Relaxed structures from a DFT study of Au on Nb's site in LiNbO3 (R3c)

They can include metastable forms and reference structures, such as a clean host or a free molecule. Learned potentials proposed many of the starting structures, and made any amorphous part.

A periodic cell (AuLi38Nb37O114, charge +3, atomic moments summing to 2.5 μB), relaxed in r2SCAN with forces of up to 0.12 eV/Å left:
190
Lattice="7.7065 10.3818 4.6279 12.8441 -1.4831 -4.6279 -5.1376 11.8649 -4.6279" pbc="T T T"
O 8.485 9.014 -7.693
O 6.133 10.388 -7.694
O 8.499 11.739 -7.693
Li 10.35 8.808 -7.005
Li 5.021 8.877 -7.008
Li 7.748 13.457 -7.009
Au 7.706 10.381 -6.488
Nb 10.289 5.924 -6.241
Nb 2.555 10.371 -6.24
Nb 10.273 14.846 -6.241
O 12.144 3.019 -5.352
O 9.286 4.579 -5.353
O 4.532 7.518 -5.378
O 9.614 7.512 -5.403
O 11.773 9.064 -5.378
O -0.889 10.218 -5.352
O 4.268 10.164 -5.403
O 9.334 10.397 -5.351
O 6.879 11.785 -5.352
O 1.891 11.914 -5.353
O 9.236 13.468 -5.403
O 6.813 14.566 -5.377
O 11.94 14.652 -5.353
O 11.862 17.906 -5.352
O 6.837 5.736 -5.349
O 11.952 5.763 -5.345
O 1.583 9.012 -5.344
O 6.905 8.964 -5.349
O 12.164 11.951 -5.349
O 4.118 13.457 -5.348
O 9.582 16.368 -5.344
Li 10.276 2.991 -4.632
Li 7.797 7.325 -4.608
Li 2.564 7.393 -4.628
Li 12.864 7.423 -4.628
Li 5.015 11.831 -4.606
Li 0.021 11.85 -4.633
Li 10.307 11.989 -4.609
Li 7.688 16.329 -4.628
Li 12.821 16.303 -4.633
Nb 10.246 0.039 -3.964
Nb -2.52 13.35 -3.964
Nb 15.39 17.751 -3.965
Nb 7.713 4.433 -3.917
Nb 12.829 4.455 -3.915
Nb 10.312 8.836 -3.916
Nb 0.012 8.905 -3.914
Nb 5.064 8.895 -3.915
Nb 2.551 13.348 -3.917
Nb 7.739 13.412 -3.916
Nb 12.852 13.36 -3.918
Nb 10.273 17.781 -3.915
O 8.555 8.733 -3.151
O 8.708 11.943 -3.151
O 13.852 3.105 -3.058
O 3.244 6.005 -3.056
O 8.394 5.982 -3.059
O 6.121 7.556 -3.079
O -1.669 8.696 -3.057
O 13.726 8.705 -3.056
O 10.944 10.421 -3.079
O 5.85 10.468 -3.148
O 3.551 11.985 -3.059
O 6.051 13.166 -3.08
O 11.171 13.178 -3.059
O 6.147 16.433 -3.056
O 10.933 19.342 -3.056
O 8.618 -0.188 -3.04
O 5.805 1.536 -3.042
O 11.001 1.466 -2.995
O 3.55 3.085 -3.034
O 8.723 3.057 -3.048
O 11.164 4.234 -3.025
O 6.035 4.259 -3.031
O 13.516 5.988 -3.033
O 0.996 7.544 -3.033
O 11.246 7.504 -3.021
O 3.443 8.754 -3.021
O 16.102 10.43 -3.033
O 0.654 10.459 -3.025
O -1.661 11.983 -2.997
O 13.843 11.996 -3.031
O 0.854 13.163 -3.048
O 16.315 13.158 -3.043
O -1.904 14.875 -3.04
O 3.238 14.888 -3.031
O 8.427 14.885 -3.02
O 13.54 14.923 -3.048
O 0.996 16.449 -3.043
O 11.299 16.449 -3.026
O 16.403 16.456 -3.041
O 3.465 17.628 -3.034
O 8.603 17.61 -3.032
O 13.776 17.69 -2.999
Li 7.705 10.382 -2.352
Li 7.689 1.469 -2.302
Li -0.003 5.931 -2.306
Li 5.128 5.94 -2.318
Li 10.267 5.902 -2.277
Li 15.414 5.931 -2.306
Li 2.547 10.402 -2.276
Li 12.841 10.369 -2.319
Li 5.148 14.834 -2.319
Li 10.304 14.839 -2.276
Li 15.433 14.821 -2.303
Li -0.003 14.853 -2.303
Li 7.706 19.282 -2.305
Nb -0.023 2.965 -1.609
Nb 5.136 2.983 -1.619
Nb 10.239 2.953 -1.6
Nb 2.551 7.394 -1.585
Nb 7.69 7.419 -1.624
Nb 12.869 7.409 -1.586
Nb 17.992 7.394 -1.609
Nb 10.279 11.848 -1.625
Nb 0.007 11.901 -1.601
Nb 5.149 11.875 -1.624
Nb 15.398 11.853 -1.619
Nb 2.584 16.305 -1.619
Nb 7.696 16.338 -1.584
Nb 12.872 16.287 -1.601
Nb 5.149 20.781 -1.609
O 1.877 0.077 -0.751
O 6.701 6.062 -0.751
O 7.019 8.965 -0.762
O 9.276 10.495 -0.763
O 19.543 10.484 -0.751
O 6.823 11.685 -0.762
O 11.948 11.671 -0.751
O 4.467 13.411 -0.751
O 1.697 20.581 -0.751
O 4.127 1.598 -0.697
O 1.635 2.777 -0.692
O 6.797 2.782 -0.724
O 4.444 4.498 -0.725
O 9.597 4.484 -0.712
O 1.562 6.039 -0.723
O 11.846 6.054 -0.727
O 4.24 7.235 -0.733
O 9.368 7.231 -0.748
O 14.538 7.232 -0.723
O 17.326 8.926 -0.692
O 1.888 8.959 -0.726
O 12.164 8.953 -0.733
O 4.146 10.517 -0.747
O 14.432 10.497 -0.725
O 1.653 11.692 -0.713
O 17.102 11.674 -0.697
O 9.604 13.396 -0.747
O 14.743 13.394 -0.724
O 1.579 14.969 -0.724
O 6.713 14.955 -0.733
O 11.867 14.968 -0.712
O 4.242 16.148 -0.726
O 9.383 16.131 -0.727
O 1.888 17.872 -0.698
O 7.017 17.872 -0.722
O 4.155 19.439 -0.693
Li 2.548 4.449 0.016
Li 7.694 4.46 0.012
Li 5.14 8.905 -0.003
Li 10.267 8.898 -0.003
Li 15.422 8.88 0.016
Li 7.71 13.341 -0.003
Li 12.839 13.332 0.011
Li 2.584 13.352 0.012
Li 5.146 17.814 0.016
Nb 5.133 5.938 0.705
Nb 10.283 5.945 0.717
Nb 2.575 10.365 0.717
Nb 7.705 10.38 0.694
Nb 12.839 10.374 0.705
Nb 5.144 14.829 0.705
Nb 10.257 14.83 0.717
O 3.46 5.748 1.596
O 5.825 7.471 1.58
O 10.958 7.478 1.594
O 3.566 9.015 1.593
O 8.708 9.028 1.572
O 13.841 9.021 1.595
O 6.032 10.19 1.573
O 11.165 10.207 1.58
O 8.377 11.925 1.573
O 6.126 13.464 1.58
O 8.592 14.65 1.593
O 5.816 16.373 1.596
Li 7.716 7.436 2.292
Li 5.151 11.844 2.292
Li 10.25 11.861 2.292
Li 7.707 10.383 4.48

A periodic cell (AuLi16Nb15O48, charge -4), relaxed in r2SCAN with forces of up to 0.39 eV/Å left:
80
Lattice="-5.1376 -8.8986 0 -10.2753 0 0 -5.1376 -2.9662 -9.2559" pbc="T T T"
Li -5.17 -2.964 -8.971
Nb -17.983 -10.357 -8.56
Nb -12.897 -10.364 -8.564
Nb -15.428 -5.955 -8.559
Nb -10.293 -5.923 -8.533
O -9.371 -10.397 -7.811
O -14.649 -4.481 -7.815
O -6.88 -2.879 -7.823
O -14.578 -10.532 -7.677
O -17.278 -8.814 -7.675
O -12.184 -8.802 -7.675
O -14.447 -7.331 -7.667
O -9.338 -7.312 -7.66
O -11.978 -6.073 -7.666
O -6.868 -6.121 -7.676
O -9.576 -4.399 -7.663
O -11.839 -2.856 -7.68
Li -15.435 -8.897 -6.955
Li -10.345 -9.018 -6.897
Li -7.592 -4.412 -6.897
Li -12.959 -4.341 -6.902
Nb -12.842 -7.391 -6.231
Nb -7.756 -7.397 -6.236
Nb -10.298 -2.993 -6.229
Au -5.148 -2.973 -6.105
O -8.697 -8.794 -5.354
O -13.581 -5.876 -5.356
O -8.614 -3.108 -5.358
O -16.095 -10.324 -5.338
O -11.145 -10.014 -5.309
O -13.862 -8.755 -5.339
O -16.345 -7.601 -5.331
O -11.203 -7.47 -5.333
O -8.51 -5.941 -5.337
O -6.344 -4.62 -5.321
O -11.168 -4.385 -5.336
O -13.377 -3.148 -5.319
Li -12.881 -10.383 -4.638
Li -7.715 -10.362 -4.624
Li -5.155 -5.929 -4.624
Li -10.294 -5.937 -4.524
Nb -10.354 -8.978 -3.969
Nb -7.625 -4.454 -3.968
Nb -12.905 -4.347 -3.97
Nb -15.43 -8.888 -3.926
O -9.605 -7.341 -3.077
O -11.861 -5.805 -3.077
O -9.409 -4.621 -3.077
O -4.31 -4.611 -3.058
O -6.834 -9.074 -3.045
O -14.74 -7.357 -3.037
O -7.013 -2.87 -3.046
O -9.307 -1.357 -3.036
O -4.157 -1.406 -3.049
O -11.979 -9.017 -2.933
O -6.764 -5.84 -2.943
O -12.136 -2.918 -2.934
Li -7.81 -7.409 -2.292
Li -12.819 -7.344 -2.284
Li -10.259 -3.029 -2.294
Li -5.16 -2.962 -2.322
Nb -10.296 -5.925 -1.738
Nb -5.162 -5.93 -1.599
Nb -7.726 -1.471 -1.606
Nb -2.585 -1.478 -1.597
O -8.472 -8.824 -0.795
O -11.296 -7.274 -0.771
O -13.722 -6.061 -0.786
O -8.62 -6.114 -0.773
O -10.957 -4.378 -0.767
O -8.697 -2.881 -0.775
O -13.557 -8.854 -0.709
O -6.119 -7.295 -0.716
O -5.842 -4.38 -0.709
O -3.583 -2.846 -0.705
O -6.045 -1.661 -0.707
O -11.203 -1.628 -0.71
Li -10.326 -8.841 -0.017
Li -7.755 -4.484 -0.012
Li -12.805 -4.449 -0.013

A periodic cell (AuLi16Nb15O48, charge +4, net moment 2 μB), relaxed in HSE06 with forces of up to 0.25 eV/Å left:
80
Lattice="-5.1376 -8.8986 0 -10.2753 0 0 -5.1376 -2.9662 -9.2559" pbc="T T T"
Li -10.238 -3.036 -9.241
Nb -17.972 -10.387 -8.572
Nb -12.895 -10.321 -8.583
Nb -15.456 -6.062 -8.62
Nb -10.262 -5.94 -8.583
O -14.617 -4.353 -7.912
O -6.753 -3.085 -7.927
O -9.507 -10.576 -7.77
O -14.384 -7.237 -7.656
O -9.205 -7.192 -7.662
O -11.884 -6.288 -7.676
O -9.765 -4.398 -7.653
O -14.476 -10.627 -7.645
O -17.419 -8.872 -7.645
O -6.688 -6.054 -7.55
O -11.958 -2.78 -7.591
O -12.143 -9.03 -7.516
Li -10.222 -8.759 -7.097
Li -12.697 -4.599 -7.117
Li -7.91 -4.51 -7.038
Li -15.414 -8.905 -6.899
Au -5.223 -3.101 -6.759
Nb -12.831 -7.424 -6.202
Nb -7.706 -7.409 -6.2
Nb -10.311 -2.937 -6.214
O -6.009 -4.463 -5.571
O -13.418 -5.842 -5.366
O -8.668 -3.227 -5.359
O -16.045 -10.324 -5.335
O -13.849 -8.717 -5.343
O -8.753 -8.691 -5.304
O -11.191 -7.695 -5.296
O -16.359 -7.643 -5.334
O -8.345 -5.861 -5.333
O -11.405 -4.222 -5.33
O -4.101 -2.505 -5.112
O -5.221 -1.882 -5.083
Li -10.286 -5.903 -4.856
Li -15.327 -6.003 -4.613
Li -7.556 -10.177 -4.456
Li -7.934 -1.508 -4.502
Nb -15.396 -8.863 -3.905
Nb -7.844 -4.463 -3.861
Nb -10.183 -8.716 -3.782
Nb -12.748 -4.589 -3.809
O -11.844 -9.135 -3.09
O -6.724 -5.716 -3.075
O -4.214 -4.643 -3.138
O -12.272 -2.948 -3.09
O -7.067 -2.916 -3.143
O -6.732 -9.12 -3.002
O -14.77 -7.34 -3.047
O -9.246 -1.288 -3.041
O -4.096 -1.201 -2.954
O -9.531 -7.265 -2.894
O -11.822 -5.87 -2.914
O -9.41 -4.611 -2.926
Li -10.318 -2.849 -2.387
Li -12.908 -7.501 -2.313
Li -7.564 -7.424 -2.335
Li -5.143 -2.966 -2.345
Nb -5.151 -5.908 -1.629
Nb -7.682 -1.503 -1.619
Nb -2.581 -1.502 -1.576
Nb -10.265 -5.951 -1.497
O -13.416 -8.835 -0.799
O -6.191 -7.201 -0.78
O -11.182 -1.789 -0.807
O -8.314 -8.879 -0.66
O -13.81 -6.158 -0.711
O -5.768 -4.392 -0.745
O -8.687 -2.787 -0.7
O -3.564 -2.824 -0.701
O -6.058 -1.714 -0.731
O -11.237 -7.254 -0.615
O -8.63 -6.081 -0.585
O -10.986 -4.442 -0.634
Li -15.427 -8.939 -0.382
Li -2.688 -4.5 -0.004
Li -7.652 -4.345 -0.017

A periodic cell (AuLi16Nb15O48, charge +3, net moment 3 μB), relaxed in HSE06 with forces of up to 0.14 eV/Å left:
80
Lattice="-5.1376 -8.8986 0 -10.2753 0 0 -5.1376 -2.9662 -9.2559" pbc="T T T"
Nb -17.949 -10.372 -8.562
Nb -12.86 -10.357 -8.561
Nb -15.419 -5.954 -8.56
Nb -10.272 -5.93 -8.579
O -14.47 -10.631 -7.655
O -9.475 -10.529 -7.693
O -17.374 -8.855 -7.65
O -14.391 -7.22 -7.655
O -9.208 -7.178 -7.672
O -11.888 -6.243 -7.676
O -9.732 -4.387 -7.67
O -14.655 -4.34 -7.676
O -6.704 -2.941 -7.677
O -12.176 -8.954 -7.591
O -6.712 -6.076 -7.597
O -11.941 -2.777 -7.594
Li -10.225 -8.747 -7.047
Li -12.729 -4.57 -7.039
Li -7.865 -4.486 -7.042
Li -15.403 -8.899 -6.927
Au -5.136 -2.966 -6.512
Nb -12.849 -7.426 -6.216
Nb -7.692 -7.41 -6.218
Nb -10.288 -2.951 -6.216
O -8.751 -8.686 -5.354
O -13.427 -5.881 -5.35
O -11.059 -10.472 -5.35
O -16.038 -10.334 -5.345
O -13.863 -8.72 -5.348
O -11.197 -7.703 -5.335
O -16.351 -7.64 -5.335
O -8.28 -5.838 -5.345
O -11.36 -4.252 -5.346
O -5.948 -4.343 -5.341
O -8.661 -3.233 -5.345
O -13.813 -2.979 -5.342
Li -10.276 -5.93 -4.713
Li -7.67 -10.251 -4.614
Li -15.318 -6.024 -4.609
Li -7.831 -1.514 -4.611
Nb -15.41 -8.896 -3.9
Nb -10.232 -8.807 -3.858
Nb -12.783 -4.524 -3.857
Nb -7.807 -4.461 -3.855
O -4.22 -4.66 -3.103
O -7.058 -2.922 -3.102
O -4.135 -1.329 -3.103
O -11.879 -9.113 -3.045
O -6.777 -9.131 -3.038
O -14.787 -7.368 -3.031
O -9.597 -7.345 -2.951
O -11.837 -5.814 -2.953
O -6.731 -5.74 -3.038
O -9.395 -4.643 -2.952
O -12.215 -2.962 -3.034
O -9.26 -1.308 -3.036
Li -5.135 -2.968 -2.377
Li -12.88 -7.458 -2.335
Li -7.649 -7.437 -2.336
Li -10.282 -2.908 -2.325
Nb -5.159 -5.924 -1.606
Nb -7.695 -1.467 -1.607
Nb -2.565 -1.499 -1.606
Nb -10.279 -5.928 -1.526
O -8.321 -8.881 -0.701
O -13.455 -8.839 -0.744
O -6.174 -7.232 -0.741
O -13.815 -6.154 -0.689
O -5.777 -4.404 -0.737
O -8.71 -2.766 -0.706
O -3.58 -2.8 -0.739
O -11.208 -1.724 -0.733
O -6.071 -1.698 -0.728
O -11.271 -7.251 -0.641
O -8.647 -6.131 -0.627
O -10.925 -4.418 -0.637
Li -15.408 -8.887 -0.226
Li -2.623 -4.451 -0.015
Li -7.686 -4.391 -0.012
Li -5.102 -0.043 -0.013

A periodic cell (AuLi16Nb15O48, charge +2, net moment 2 μB), relaxed in HSE06 with forces of up to 0.12 eV/Å left:
80
Lattice="-5.1376 -8.8986 0 -10.2753 0 0 -5.1376 -2.9662 -9.2559" pbc="T T T"
Nb -17.949 -10.37 -8.56
Nb -12.855 -10.344 -8.556
Nb -10.272 -5.949 -8.565
Nb -15.405 -5.935 -8.549
O -14.474 -10.631 -7.662
O -9.449 -10.519 -7.689
O -17.356 -8.854 -7.661
O -14.407 -7.227 -7.656
O -9.242 -7.21 -7.655
O -11.906 -6.21 -7.686
O -14.707 -4.371 -7.653
O -9.719 -4.398 -7.665
O -12.222 -8.89 -7.644
O -6.739 -6.089 -7.638
O -6.699 -2.875 -7.634
O -11.937 -2.779 -7.593
Li -12.77 -4.553 -7.044
Li -7.84 -4.47 -7.046
Li -15.398 -8.894 -6.932
Li -10.288 -8.837 -6.925
Au -5.125 -2.892 -6.463
Nb -12.849 -7.402 -6.215
Nb -7.675 -7.403 -6.226
Nb -10.281 -2.955 -6.219
O -16.03 -10.33 -5.353
O -10.962 -10.285 -5.412
O -13.46 -5.842 -5.368
O -8.259 -5.822 -5.364
O -13.849 -8.711 -5.347
O -8.698 -8.661 -5.331
O -16.332 -7.628 -5.342
O -11.218 -7.619 -5.337
O -11.352 -4.249 -5.344
O -5.951 -4.248 -5.286
O -8.652 -3.22 -5.344
O -13.807 -2.931 -5.317
Li -10.256 -5.961 -4.691
Li -7.69 -1.51 -4.678
Li -7.645 -10.233 -4.6
Li -15.335 -5.998 -4.61
Nb -15.389 -8.904 -3.904
Nb -10.279 -8.926 -3.93
Nb -12.794 -4.524 -3.863
Nb -7.802 -4.46 -3.857
O -4.227 -4.658 -3.094
O -7.078 -2.951 -3.051
O -4.113 -1.338 -3.074
O -11.909 -9.142 -3.046
O -6.761 -9.137 -3.039
O -14.778 -7.37 -3.031
O -9.663 -7.402 -3.001
O -11.87 -5.82 -2.96
O -6.732 -5.753 -3.043
O -9.409 -4.671 -2.989
O -12.21 -2.971 -3.032
O -9.265 -1.32 -3.034
Li -7.7 -7.458 -2.369
Li -5.139 -2.971 -2.359
Li -12.875 -7.479 -2.328
Li -10.286 -2.937 -2.309
Nb -10.284 -5.969 -1.562
Nb -5.16 -5.935 -1.605
Nb -7.697 -1.476 -1.603
Nb -2.568 -1.503 -1.602
O -13.47 -8.853 -0.729
O -8.316 -8.893 -0.695
O -11.284 -7.278 -0.655
O -6.167 -7.243 -0.733
O -13.812 -6.155 -0.695
O -8.644 -6.164 -0.675
O -10.901 -4.454 -0.665
O -5.779 -4.414 -0.734
O -8.714 -2.782 -0.711
O -3.579 -2.808 -0.728
O -11.204 -1.731 -0.735
O -6.073 -1.703 -0.725
Li -15.412 -8.905 -0.164
Li -2.597 -4.454 -0.014
Li -7.701 -4.409 -0.013
Li -5.1 -0.052 -0.018

A periodic cell (AuLi16Nb15O48, charge +1, net moment 1 μB), relaxed in HSE06 with forces of up to 0.10 eV/Å left:
80
Lattice="-5.1376 -8.8986 0 -10.2753 0 0 -5.1376 -2.9662 -9.2559" pbc="T T T"
Li -7.711 -7.421 -9.252
Nb -12.866 -10.336 -8.55
Nb -17.963 -10.363 -8.545
Nb -15.421 -5.939 -8.536
Nb -10.256 -5.936 -8.536
O -14.485 -10.611 -7.658
O -9.404 -10.55 -7.655
O -17.352 -8.858 -7.65
O -11.906 -6.191 -7.67
O -6.764 -6.147 -7.666
O -12.224 -8.883 -7.632
O -14.407 -7.224 -7.647
O -9.263 -7.236 -7.646
O -14.754 -4.389 -7.609
O -9.678 -4.406 -7.633
O -6.726 -2.858 -7.633
O -11.913 -2.788 -7.618
Li -12.793 -4.535 -7.034
Li -15.412 -8.881 -6.917
Li -10.292 -8.885 -6.903
Li -7.718 -4.482 -6.901
Au -5.195 -2.918 -6.417
Nb -12.845 -7.389 -6.206
Nb -7.705 -7.413 -6.206
Nb -10.29 -2.942 -6.212
O -11.005 -10.292 -5.383
O -8.328 -5.88 -5.354
O -13.475 -5.834 -5.358
O -6.17 -4.264 -5.35
O -16.048 -10.314 -5.348
O -13.854 -8.699 -5.34
O -8.71 -8.715 -5.331
O -16.349 -7.619 -5.331
O -11.221 -7.612 -5.322
O -11.378 -4.23 -5.348
O -8.703 -3.179 -5.297
O -13.891 -2.97 -5.255
Li -12.849 -10.386 -4.663
Li -5.138 -5.873 -4.684
Li -7.652 -10.26 -4.589
Li -10.23 -5.936 -4.639
Nb -15.394 -8.881 -3.896
Nb -10.277 -8.939 -3.921
Nb -12.803 -4.516 -3.85
Nb -7.664 -4.428 -3.915
O -4.123 -1.348 -3.052
O -11.908 -9.126 -3.025
O -6.767 -9.122 -3.029
O -14.765 -7.367 -3.015
O -9.65 -7.422 -2.997
O -11.847 -5.814 -2.981
O -6.69 -5.759 -3.032
O -9.332 -4.71 -3.028
O -4.196 -4.654 -3.036
O -12.2 -2.958 -3.026
O -7.082 -2.928 -2.997
O -9.268 -1.297 -3.019
Li -7.69 -7.436 -2.367
Li -12.848 -7.459 -2.297
Li -10.236 -2.972 -2.339
Li -5.136 -2.973 -2.316
Nb -10.245 -5.942 -1.593
Nb -5.15 -5.93 -1.592
Nb -7.696 -1.473 -1.584
Nb -2.559 -1.495 -1.592
O -8.316 -8.886 -0.692
O -13.471 -8.839 -0.719
O -11.266 -7.237 -0.67
O -6.142 -7.244 -0.706
O -8.616 -6.16 -0.681
O -13.792 -6.149 -0.689
O -10.874 -4.428 -0.696
O -5.77 -4.408 -0.717
O -8.709 -2.767 -0.685
O -3.569 -2.798 -0.707
O -11.199 -1.714 -0.716
O -6.068 -1.691 -0.699
Li -15.396 -8.895 -0.106
Li -7.694 -4.402 -0.004
Li -5.113 -0.023 -0.007

A periodic cell (AuLi16Nb15O48), relaxed in HSE06:
80
Lattice="-5.1376 -8.8986 0 -10.2753 0 0 -5.1376 -2.9662 -9.2559" pbc="T T T"
Nb -17.947 -10.375 -8.548
Nb -12.861 -10.356 -8.548
Nb -15.415 -5.954 -8.545
Nb -10.272 -5.93 -8.522
O -14.486 -10.599 -7.666
O -17.342 -8.858 -7.658
O -12.214 -8.873 -7.659
O -14.408 -7.247 -7.661
O -6.76 -6.151 -7.67
O -11.853 -2.783 -7.658
O -9.359 -10.581 -7.632
O -9.272 -7.24 -7.643
O -11.909 -6.154 -7.648
O -14.759 -4.416 -7.609
O -9.644 -4.41 -7.643
O -6.716 -2.812 -7.619
Li -15.408 -8.901 -6.931
Li -10.295 -8.921 -6.905
Li -7.674 -4.467 -6.909
Li -12.845 -4.416 -6.898
Au -5.136 -2.964 -6.382
Nb -12.845 -7.408 -6.208
Nb -7.707 -7.418 -6.209
Nb -10.268 -2.964 -6.208
O -8.322 -5.886 -5.354
O -16.046 -10.338 -5.346
O -10.931 -10.329 -5.342
O -13.851 -8.728 -5.346
O -8.694 -8.723 -5.326
O -16.344 -7.629 -5.338
O -11.214 -7.642 -5.342
O -13.482 -5.906 -5.325
O -11.286 -4.267 -5.349
O -6.134 -4.298 -5.331
O -13.756 -3.162 -5.334
O -8.65 -3.166 -5.318
Li -17.992 -10.384 -4.67
Li -12.825 -10.387 -4.671
Li -15.407 -5.912 -4.666
Li -10.27 -5.929 -4.633
Nb -10.278 -8.954 -3.922
Nb -15.409 -8.895 -3.9
Nb -12.887 -4.411 -3.923
Nb -7.65 -4.423 -3.923
O -11.92 -9.127 -3.032
O -6.77 -9.114 -3.022
O -14.774 -7.381 -3.015
O -9.664 -7.401 -3.027
O -6.695 -5.763 -3.029
O -11.848 -5.728 -3.025
O -9.314 -4.683 -3.032
O -4.203 -4.664 -3.002
O -12.207 -2.918 -3.025
O -7.07 -2.929 -2.995
O -9.279 -1.31 -3.017
O -4.138 -1.314 -2.999
Li -12.834 -7.402 -2.349
Li -7.717 -7.42 -2.35
Li -10.259 -2.976 -2.349
Li -5.133 -2.968 -2.303
Nb -10.277 -5.925 -1.643
Nb -5.15 -5.931 -1.587
Nb -7.703 -1.468 -1.587
Nb -2.559 -1.489 -1.586
O -13.483 -8.851 -0.707
O -8.327 -8.874 -0.693
O -11.299 -7.227 -0.719
O -6.152 -7.248 -0.712
O -8.655 -6.167 -0.704
O -13.803 -6.148 -0.682
O -10.888 -4.409 -0.712
O -5.779 -4.409 -0.709
O -8.709 -2.776 -0.695
O -3.569 -2.797 -0.708
O -11.202 -1.695 -0.7
O -6.075 -1.688 -0.699
Li -15.413 -8.886 -0.049
Li -10.263 -8.894 -0.015
Li -12.846 -4.452 -0.01
Li -7.71 -4.434 -0.014

A periodic cell (AuLi16Nb15O48, charge -1, net moment 1 μB), relaxed in HSE06 with forces of up to 0.18 eV/Å left:
80
Lattice="-5.1376 -8.8986 0 -10.2753 0 0 -5.1376 -2.9662 -9.2559" pbc="T T T"
Nb -17.924 -10.34 -8.569
Nb -12.852 -10.359 -8.54
Nb -15.414 -5.942 -8.537
Nb -10.27 -5.929 -8.519
O -9.31 -10.443 -7.794
O -14.482 -10.592 -7.66
O -12.215 -8.86 -7.658
O -17.299 -8.821 -7.673
O -14.408 -7.244 -7.656
O -9.274 -7.246 -7.651
O -6.764 -6.138 -7.663
O -11.836 -2.778 -7.662
O -11.907 -6.142 -7.643
O -14.753 -4.418 -7.612
O -9.631 -4.414 -7.641
O -6.723 -2.792 -7.608
Li -15.405 -8.895 -6.937
Li -10.289 -8.938 -6.921
Li -7.668 -4.461 -6.882
Li -12.847 -4.391 -6.907
Au -5.128 -2.962 -6.357
Nb -12.845 -7.404 -6.205
Nb -7.717 -7.426 -6.207
Nb -10.279 -2.965 -6.213
O -11.291 -4.27 -5.354
O -16.051 -10.335 -5.34
O -10.925 -10.31 -5.32
O -8.689 -8.752 -5.338
O -13.849 -8.731 -5.343
O -16.352 -7.632 -5.326
O -11.219 -7.629 -5.34
O -13.496 -5.909 -5.325
O -8.393 -5.942 -5.338
O -6.268 -4.46 -5.279
O -13.737 -3.167 -5.306
O -8.669 -3.17 -5.312
Li -12.856 -1.495 -4.668
Li -7.68 -1.503 -4.672
Li -10.292 -5.926 -4.606
Li -5.15 -5.937 -4.642
Nb -10.283 -8.971 -3.932
Nb -15.412 -8.902 -3.9
Nb -7.622 -4.457 -3.925
Nb -12.9 -4.394 -3.929
O -11.925 -9.129 -3.03
O -6.771 -9.114 -3.016
O -14.777 -7.385 -3.021
O -9.661 -7.414 -3.037
O -6.725 -5.795 -2.96
O -11.862 -5.726 -3.044
O -9.356 -4.707 -3.044
O -4.23 -4.658 -3.019
O -12.201 -2.92 -3.004
O -7.073 -2.941 -2.995
O -9.285 -1.317 -3.015
O -4.135 -1.318 -2.99
Li -12.817 -7.39 -2.348
Li -7.733 -7.426 -2.326
Li -10.252 -2.999 -2.348
Li -5.138 -2.968 -2.307
Nb -10.259 -5.904 -1.667
Nb -5.144 -5.931 -1.583
Nb -7.699 -1.471 -1.592
Nb -2.553 -1.488 -1.58
O -11.279 -7.227 -0.769
O -13.758 -6.109 -0.755
O -13.468 -8.855 -0.725
O -8.328 -8.87 -0.693
O -6.131 -7.251 -0.693
O -8.649 -6.165 -0.706
O -10.883 -4.396 -0.717
O -5.771 -4.409 -0.697
O -8.705 -2.779 -0.694
O -3.561 -2.794 -0.701
O -11.198 -1.674 -0.686
O -6.068 -1.692 -0.7
Li -15.38 -8.862 -0.006
Li -10.271 -8.875 -0.022
Li -12.823 -4.446 -0.015
Li -7.713 -4.441 -0.017

A periodic cell (AuLi16Nb15O48, charge -2), relaxed in HSE06 with forces of up to 0.19 eV/Å left:
80
Lattice="-5.1376 -8.8986 0 -10.2753 0 0 -5.1376 -2.9662 -9.2559" pbc="T T T"
Li -20.471 -11.789 -9.215
Nb -17.903 -10.298 -8.622
Nb -12.837 -10.365 -8.539
Nb -15.416 -5.921 -8.532
Nb -10.268 -5.93 -8.526
O -9.284 -10.289 -7.989
O -14.473 -10.582 -7.663
O -17.267 -8.791 -7.701
O -12.217 -8.843 -7.67
O -9.275 -7.25 -7.669
O -14.414 -7.236 -7.655
O -6.77 -6.123 -7.665
O -9.622 -4.413 -7.655
O -11.828 -2.768 -7.674
O -11.906 -6.13 -7.646
O -14.746 -4.408 -7.619
O -6.707 -2.761 -7.594
Li -15.411 -8.887 -6.954
Li -10.279 -8.971 -6.949
Li -12.844 -4.362 -6.924
Li -7.645 -4.436 -6.865
Au -5.098 -2.94 -6.359
Nb -12.846 -7.403 -6.212
Nb -7.739 -7.425 -6.213
Nb -10.292 -2.973 -6.233
O -8.684 -8.784 -5.363
O -11.299 -4.273 -5.368
O -16.053 -10.339 -5.346
O -10.903 -10.298 -5.313
O -13.847 -8.735 -5.349
O -16.368 -7.645 -5.326
O -11.227 -7.622 -5.341
O -8.501 -6.011 -5.328
O -13.507 -5.912 -5.335
O -6.398 -4.66 -5.251
O -13.717 -3.163 -5.295
O -8.681 -3.181 -5.33
Li -12.854 -1.501 -4.669
Li -7.66 -1.533 -4.679
Li -5.162 -5.974 -4.626
Li -10.334 -5.921 -4.587
Nb -10.283 -8.975 -3.944
Nb -15.417 -8.912 -3.914
Nb -7.615 -4.501 -3.947
Nb -12.915 -4.386 -3.941
O -11.877 -5.727 -3.073
O -9.413 -4.726 -3.055
O -4.266 -4.647 -3.056
O -11.925 -9.132 -3.042
O -6.775 -9.121 -3.022
O -14.789 -7.388 -3.045
O -9.651 -7.426 -3.042
O -12.2 -2.925 -2.991
O -7.073 -2.942 -3.016
O -9.295 -1.329 -3.025
O -4.13 -1.321 -2.989
O -6.754 -5.815 -2.89
Li -12.807 -7.376 -2.353
Li -7.742 -7.43 -2.304
Li -10.252 -3.02 -2.349
Li -5.155 -2.967 -2.33
Nb -10.247 -5.881 -1.689
Nb -5.14 -5.934 -1.591
Nb -7.696 -1.487 -1.616
Nb -2.548 -1.487 -1.583
O -13.707 -6.066 -0.865
O -13.451 -8.868 -0.757
O -11.27 -7.24 -0.82
O -8.326 -8.865 -0.694
O -6.118 -7.255 -0.693
O -8.651 -6.159 -0.707
O -10.883 -4.385 -0.719
O -5.761 -4.41 -0.694
O -8.703 -2.785 -0.698
O -3.554 -2.791 -0.703
O -11.196 -1.659 -0.681
O -6.062 -1.705 -0.713
Li -10.287 -8.866 -0.038
Li -7.716 -4.454 -0.024
Li -12.807 -4.437 -0.028
